{"formula": "trigonal CsCrS2O8", "sg": "P-3, no. 147", "xc": "DFT (r2SCAN)", "volume [Å³/atom]": 14.9}
{"formula": "LaF2I", "sg": "R-3m", "case": "+3% biaxial strain in the (0001) plane", "xc": "rev-vdW-DF2", "volume [Å³/atom]": 23.3}
{"formula": "tetragonal Mn3Pt", "sg": "P-4m2, no. 115", "case": "[100] axis strained uniaxially by -0.8%", "xc": "DFT (PBEsol)", "volume [Å³/atom]": 12.6, "measured": "unstrained Mn3Pt (Pm-3m): volume 14.08 Å³/atom (diffraction)"}
{"formula": "Ge2CdO2I2", "sg": "C2/m", "xc": "r²SCAN+rVV10", "volume [Å³/atom]": 23.1}
{"formula": "monoclinic Cu2SnTe3", "sg": "Cc, no. 9", "case": "[001] axis strained uniaxially by -3%", "xc": "PET-OMat-S (machine-learned potential)", "volume [Å³/atom]": 29.1}
{"formula": "Ge", "xc": "GFN1-xTB (tight binding)", "volume [Å³/atom]": 24.4, "measured": "volume 22.64 Å³/atom (298 K, diffraction)"}
{"formula": "double perovskite Ca2LaNbO6", "case": "[001] axis strained uniaxially by -0.5%", "xc": "PET-MAD-S 1.6 (machine-learned potential)", "volume [Å³/atom]": 13.9}
{"formula": "stannite Cu2HgGeS4", "sg": "I-42m, no. 121", "case": "[100] axis strained uniaxially by -1%", "xc": "hybrid DFT (HSE06)", "volume [Å³/atom]": 20.1, "measured": "unstrained Cu2HgGeS4 (I-42m): volume 19.84 Å³/atom (diffraction)"}
{"formula": "cubic double perovskite Sr2AlNbO6", "case": "[111] axis strained uniaxially by +2.4%", "xc": "DFT (PBEsol)", "volume [Å³/atom]": 11.9}
{"formula": "K3TaSe4", "sg": "I-42m", "xc": "hybrid DFT (HSE06)", "volume [Å³/atom]": 42.0}
{"formula": "triclinic C12H12Cl4AgN2", "sg": "P-1, no. 2", "xc": "rVV10", "volume [Å³/atom]": 11.6}
{"formula": "Sc5IrGa2", "sg": "I4/mmm", "xc": "r²SCAN+SOC", "volume [Å³/atom]": 19.1}
{"formula": "hexagonal Al3Y3AgCuHg", "sg": "P-6, no. 174", "xc": "PET-MAD-S 1.6 (machine-learned potential)", "volume [Å³/atom]": 21.1}
{"formula": "triclinic C8H6I4", "sg": "P-1, no. 2", "case": "at 3 gigapascals", "xc": "DFT-LDA", "volume [Å³/atom]": 13.6}
{"formula": "wurtzite CdO", "xc": "DFT (PBEsol)", "volume [Å³/atom]": 16.3, "measured": "CdO (Fm-3m): volume 12.94 Å³/atom (diffraction)"}
{"formula": "CuCd2GaTe4", "sg": "I-42m", "xc": "GAM", "volume [Å³/atom]": 34.3}